Simulation summary

Crystal & Space group & System & Functional & Remark & Result & measured \\
\hline
Sn$_2$OH$_2$ & C2/m, no. 12 & +1.5% biaxial strain in the (010) plane, other dimensions held & rev-vdW-DF2 & - & mean distance to the nearest neighbour 2.003 Å; shortest distance from Sn to its first shell of neighbours 1.920 Å; longest distance from Sn to its first shell of neighbours 2.193 Å & - \\
NaInI2O6 & Pc & +0.75% biaxial strain in the (001) plane & PBEsol & - & longest distance from In to its first shell of neighbours 2.200 Å; strain normal to the (001) plane -0.720 % & - \\
Sc$_2$CdSnO$_6$ (scandium cadmium tin oxide) & P-6m2, no. 187 & - & PBEsol & - & volume 13 Å³/atom & - \\
LiFe$_6$Ge$_3$Si & R3m, no. 160 & - & PBEsol & doubtful: it includes the strain energy of another functional's geometry & formation energy -0.2 eV/atom & - \\
ZrSe$_2$ (zirconium selenide) & P-3m1, no. 164 & - & HSE06 & doubtful: the step to a band edge, which was taken from another method's bands, may not hold here & calculated smallest direct gap 1.660 eV & smallest direct gap = 1.61 eV \\
rocksalt ZnSe & - & - & LDA & - & density of states within about 0.2 eV of the Fermi level 0.299 states/eV per atom; mean Fermi velocity 5.376 10⁵ m/s; energy relative to the zinc blende structure 256.8 meV/atom & - \\
HfTe2 & - & sheet, +1% biaxial strain in its plane & PW91 & - & density of states within about 0.2 eV of the Fermi level 0.198 states/eV per atom; energy relative to the unstrained cell 1.060 meV/atom; mean in-plane stress, positive in tension 0.575 N/m & - \\
NaCl-type AgF & - & - & PET-OMAD-S (machine-learned potential) & - & volume 15 Å³/atom & volume = 14.89 Å³/atom (diffraction) \\
cubic perovskite KNbO$_3$ & - & +2% biaxial strain in the (001) plane & PBE & - & calculated band gap 1.4 eV & - \\
PbIBr & P4/nmm, no. 129 & - & PW91 & doubtful: it includes the strain energy of another functional's geometry & formation energy -0.8 eV/atom & - \\
HfSi5N8 & Pm & +1.2% biaxial strain in the (001) plane & HSE06@PBE & - & calculated band gap 4.4 eV & - \\
cubic perovskite CsCaF3 & Pm-3m & -2% biaxial strain in the (001) plane & MACE-MPA-0+D3(BJ) (machine-learned potential) & - & energy relative to the unstrained cell 5.374 meV/atom; mean in-plane stress, positive in tension -2.372 GPa & - \\